First-principles data

4H-Cu [P63/mmc] by LDA -> total density of states (TDOS) at EF 0.298 states/eV per atom, average Fermi velocity 9.892 10⁵ m/s
FeSb [Cmcm], +1% biaxial strain in the (001) plane by RPBE -> electronic DOS in a window of about ±0.4 eV centered on the Fermi energy 0.832 states/eV per atom, largest local magnetic moment (spin contribution) 1.847 Bohr magnetons
WTe₂, 2D sheet, -1.6% uniaxial strain in its plane, at right angles to a shortest lattice vector by PBEsol -> electron affinity 3.49 eV
orthorhombic CoPtNi₂ [Pmmm, #47] by PBEsol -> heat of formation -0.03 eV/atom
orthorhombic Ba₂YMn₃O₇ [Pmmm, #47] by PBE+U -> volume 14.6 A^3/atom
orthorhombic IrWO₅ [Amm2, #38], +1.6% biaxial strain in the (001) plane by r2SCAN -> distance from oxygen to the furthest atom in its first coordination sphere 2.084 Å, lattice strain perpendicular to the (001) planes -0.592 %
NbMo2N3 [P63/mmc] by PBEsol -> electronic DOS in a window of about ±0.4 eV centered on the Fermi energy 0.435 states/eV per atom, relative energy vs. P3̄m1 ordering 2.286 meV atom⁻¹
monoclinic ordered Ge₀.₅Si₂.₅N₄ [Pm, #6], -1.5% uniaxial strain along [010] by PET-OMAD-S (machine-learned potential) -> volume 10.7 A^3/atom
cubic Au₂PdAg [F4̄3m, #216], on the lattice of Au2NiAg by PBE -> avg. NN distance rNN 2.764 Å, mean Pd-site bond distance (CN = 8) 2.764 Å
Fe₂AlB₂ MAB phase by PBE -> volume 9.2 A^3/atom; vs measured: volume 9.28 Å³/atom (diffraction)
orthorhombic Mn₃FePd₃Ni [Imm2, #44], -1.5% uniaxial strain along [100] by PBEsol (remark: not the ground state) -> volume 13.4 A^3/atom
trigonal GaB₃N₂P₂ [P3m1, #156] by GFN1-xTB (tight binding) (remark: without LO-TO splitting) -> ω_max(Γ) 960 cm^-1
FeB-type TiSi [Pnma], +3.6% biaxial strain in the (001) plane, other dimensions held by r2SCAN -> E_strained − E_unstrained 39.28 meV atom⁻¹, average of the two in-plane principal stresses (tension taken as positive) 11.20 GPa
hexagonal Pd₂Si [P6̄2m, #189], at 7.5 GPa by PET-OMat-S (machine-learned potential) -> volume 13.8 A^3/atom; vs measured: Pd2Si (P-62m) at ambient pressure: volume 13.94 Å³/atom (diffraction)
WGeSi [Cmcm], +2% biaxial strain in the (010) plane, other dimensions held by LAK -> E_strained − E_unstrained 17.42 meV atom⁻¹, average of the two in-plane principal stresses (tension taken as positive) 9.326 GPa
trigonal ordered Sn₀.₅Si₁.₅GeC [P3m1, #156], +2% biaxial strain in the (0001) plane, other dimensions held by LDA -> electronic DOS in a window of about ±0.4 eV centered on the Fermi energy 0.122 states/eV per atom, E_strained − E_unstrained 10.11 meV atom⁻¹, average of the two in-plane principal stresses (tension taken as positive) 4.872 GPa
orthorhombic FePdNi₂ [Pmm2, #25] by EAM (force field) -> G_VRH 50.59 GPa, Young's modulus (Voigt–Reuss–Hill average) 136.3 GPa, Voigt-Reuss-Hill Poisson ratio ν_VRH 0.347, polycrystalline longitudinal elastic wave velocity vl 4.766 km/s, transverse wave speed cT in a polycrystalline solid 2.309 km/s, Debye temperature (elastic) 335.3 K
CoPt2Ni [Pmmm], -3% biaxial strain in the (001) plane by SevenNet-l3i5 (machine-learned potential) -> E_strained − E_unstrained 30.79 meV atom⁻¹, average of the two in-plane principal stresses (tension taken as positive) -12.30 GPa
orthorhombic SiO₂ [Ima2, #46], +3% shear strain between [001] and [100] by non-SCC DFTB (tight binding) -> E_strained − E_unstrained 1.013 meV atom⁻¹, shear stress 0.645 GPa
spinel MnCr₂S₄ [Fd3̄m, #227] by HSEsol (remark: not the ground state) -> largest local magnetic moment (spin contribution) 4.414 Bohr magnetons; vs measured: ordered moment 4.7 μB (powder, for Mn, 4.2 K, neutron diffraction)
TaVSe5 [I4mm] by PBEsol -> ρ 4.107 g/cm^3, avg. NN distance rNN 2.333 Å, lattice parameter along the a axis 6.581 Å, c-axis lattice parameter 11.70 Å, mean Se-site bond distance (CN = 2) 2.387 Å
orthorhombic Nb₂O₅ [Cmmm, #65], +1.6% uniaxial strain along [100], other dimensions held by PBEsol -> calculated min. direct gap 2.145 eV; vs measured: unstrained Nb2O5 (orthorhombic, Pbam): band gap 3.5 eV
B2 PdAl [Pm3̄m, #221] by revPBE -> electronic DOS in a window of about ±0.2 eV centered on the Fermi energy 0.315 states/eV per atom, average Fermi velocity 10.49 10⁵ m/s
CaMnO2 [I41/amd] by PBE -> volume 12.4 A^3/atom
monoclinic Ag₂Cu₃AuSn₂ [Pm, #6], -1% biaxial strain in the (001) plane by PBE -> electronic DOS in a window of about ±0.2 eV centered on the Fermi energy 0.281 states/eV per atom, E_strained − E_unstrained 1.347 meV atom⁻¹, average of the two in-plane principal stresses (tension taken as positive) -1.142 GPa
MgFe4Ag3O8 [C2/m] by r2SCAN -> largest local magnetic moment (spin contribution) 4.060 Bohr magnetons
trigonal AuGaSe₂ [P3m1, #156] by PBE -> electronic DOS in a window of about ±0.2 eV centered on the Fermi energy 0.263 states/eV per atom, average Fermi velocity 3.585 10⁵ m/s
tetragonal ordered Ta₁.₅Nb₀.₅S₅ [P4mm, #99], at 4 GPa by PBE -> electronic DOS in a window of about ±0.4 eV centered on the Fermi energy 0.401 states/eV per atom
orthorhombic Ba₂YInSe₅ [Cmc2₁, #36], +4.5% biaxial strain in the (001) plane by r2SCAN -> volume 31.8 A^3/atom; vs measured: unstrained Ba2YInSe5 (Cmc21): volume 29.37 Å³/atom (153 K, diffraction)
orthorhombic Te₂MoO₉ [Cmmm, #65], at 9 GPa by PBEsol -> calculated E_gap 0.82 eV
orthorhombic Hf₃VFe₂Si₆ [Immm, #71] by PBE -> largest local magnetic moment (spin contribution) 0.590 Bohr magnetons
tetragonal ordered CdS₀.₃₇₅Se₀.₃₇₅Te₀.₂₅ [P4mm, #99] by LDA -> volume 22.5 A^3/atom